| crystal | space group | case | functional | remark | result | lab value |
|---|---|---|---|---|---|---|
| Pb2Si3C2Ge3 | Imm2 | at the lattice parameters of Sn2Si3C2Ge3 | DFT (PBE) | - | average DOS within approximately ±0.2 eV of the Fermi level 0.328 states/eV per atom | - |
| RuIrCl6 | - | two-dimensional crystal, uniaxially strained by +1% along a shortest lattice vector | DFT (PBE) | - | average DOS within approximately ±0.2 eV of the Fermi level 0.900 states/eV per atom; spin polarization near the Fermi level -95.71 %; maximum local spin moment 0.693 μ_B; elastic strain energy 0.181 meV/atom; uniaxial stress as force per unit width (positive for tension) 0.277 N/m | - |
| Ti2YScO6 | P3m1 | - | DFT (PBE) | - | average DOS within approximately ±0.2 eV of the Fermi level 0.411 states/eV per atom; spin polarization near the Fermi level 93.41 % | - |
| Nb5Se4 | I4/m | - | GFN1-xTB (tight binding) | - | average DOS within approximately ±0.2 eV of the Fermi level 1.234 states/eV per atom | - |
| ordered CdSe0.5Te0.5 | R-3m | - | r2SCAN meta-GGA | - | average DOS within approximately ±0.2 eV of the Fermi level 0.221 states/eV per atom; mean Fermi speed 4.476 10⁵ m/s | - |
| Al2Ag3Ni3 | Pmm2 | under biaxial strain of -2% in the (001) plane | DFT (PBE) | - | average DOS within approximately ±0.2 eV of the Fermi level 0.523 states/eV per atom; elastic strain energy 6.410 meV/atom; direction-averaged in-plane stress σ_ip (positive for tension) -3.683 GPa | - |
| AlW2N | P63/mmc | -3% biaxial (11-20) strain at constant perpendicular cell length | DFT (PBE) | - | average DOS within approximately ±0.2 eV of the Fermi level 0.490 states/eV per atom; elastic strain energy 45.26 meV/atom; direction-averaged in-plane stress σ_ip (positive for tension) -19.56 GPa | - |
| WTaTe4 | P-6m2 | - | DFT-LDA | - | average DOS within approximately ±0.2 eV of the Fermi level 0.555 states/eV per atom | - |
| Ni2Ge | P63/mmc | - | revPBE | - | average DOS within approximately ±0.2 eV of the Fermi level 0.647 states/eV per atom | - |
| GeZnO2 | P4/nmm | at the lattice parameters of SnZnO2 | rev-vdW-DF2 | - | average DOS within approximately ±0.2 eV of the Fermi level 0.117 states/eV per atom | - |
| HfSiSe | P4/nmm | at the lattice parameters of HfSiTe | LDA (VWN) | - | average DOS within approximately ±0.2 eV of the Fermi level 0.163 states/eV per atom | - |
| rock-salt ZrN | Fm-3m | - | DFT (PBEsol) | - | average DOS within approximately ±0.2 eV of the Fermi level 0.326 states/eV per atom; mean Fermi speed 10.38 10⁵ m/s; arithmetic mean of the Voigt and Reuss shear moduli 162.4 GPa; Hill Young's modulus E_H 406.0 GPa; elastic stiffness constant C11 590.1 GPa; elastic stiffness constant C12 110.7 GPa | shear modulus 159 GPa (NaCl type), Young's modulus 510 GPa (fcc), C11 471 GPa (rock salt), C12 88 GPa (295 K, neutron scattering) |
| TaNbN2 | P-6m2 | +3.6% shear strain between [1-100] and [0001] | vdW-DF-cx | - | average DOS within approximately ±0.2 eV of the Fermi level 0.197 states/eV per atom; mean Fermi speed 4.380 10⁵ m/s; elastic strain energy 9.274 meV/atom; shear stress component 7.840 GPa | - |
| TiSi2 | I4/mmm | - | rSCAN | - | average DOS within approximately ±0.2 eV of the Fermi level 0.698 states/eV per atom; mean Fermi speed 4.830 10⁵ m/s | - |
| ThCr2Si2-type SrCo2P2 | I4/mmm | - | DFT (PBEsol) | - | average DOS within approximately ±0.2 eV of the Fermi level 0.684 states/eV per atom; spin polarization near the Fermi level 28.39 %; maximum local spin moment 0.392 μ_B | - |
| SnAg3 | P-6m2 | at a pressure of 2.5 GPa | r2SCAN meta-GGA | - | average DOS within approximately ±0.2 eV of the Fermi level 0.254 states/eV per atom; mean Fermi speed 13.03 10⁵ m/s | - |
| BiAlPd2V4 | Cm | at the lattice parameters of Mn4Pd2AlBi | DFT (PBEsol) | - | average DOS within approximately ±0.2 eV of the Fermi level 1.074 states/eV per atom; spin polarization near the Fermi level -11.33 %; maximum local spin moment 0.423 μ_B | - |
| Sn3Se4Te2 | P-3m1 | under biaxial strain of +2% in the (0001) plane | PBE+D3(BJ) | doubtful: the k-mesh, or the interpolation on it, may be too coarse | average DOS within approximately ±0.2 eV of the Fermi level 0.302 states/eV per atom | - |
| Ni2CoGe6 | Immm | at the lattice parameters of CoNi2Si6 | DFT-LDA | - | average DOS within approximately ±0.2 eV of the Fermi level 0.240 states/eV per atom | - |
| SnTe | Fm-3m | at the lattice parameters of GeTe | PBEsol+SOC | doubtful | average DOS within approximately ±0.2 eV of the Fermi level 0.097 states/eV per atom | - |
| MoVTe4 | P-6m2 | +0.75% biaxial strain in the (0001) plane | DFT (PBEsol) | - | average DOS within approximately ±0.2 eV of the Fermi level 0.254 states/eV per atom; spin polarization near the Fermi level -36.44 %; maximum local spin moment 1.011 μ_B | - |
| B2 CoAl | Pm-3m | at 10 GPa | DFT (PBE) | - | average DOS within approximately ±0.2 eV of the Fermi level 0.401 states/eV per atom; mean Fermi speed 3.284 10⁵ m/s | - |
| ZrCdO2Se | P4/mmm | - | DFT (PBEsol) | - | average DOS within approximately ±0.2 eV of the Fermi level 0.228 states/eV per atom | - |
| rock-salt TiN | Fm-3m | +1.5% uniaxial strain along [001] | DFT (PBE) | - | average DOS within approximately ±0.2 eV of the Fermi level 0.436 states/eV per atom; mean Fermi speed 6.848 10⁵ m/s; elastic strain energy 3.494 meV/atom; uniaxial stress σ (positive in tension) 7.732 GPa | - |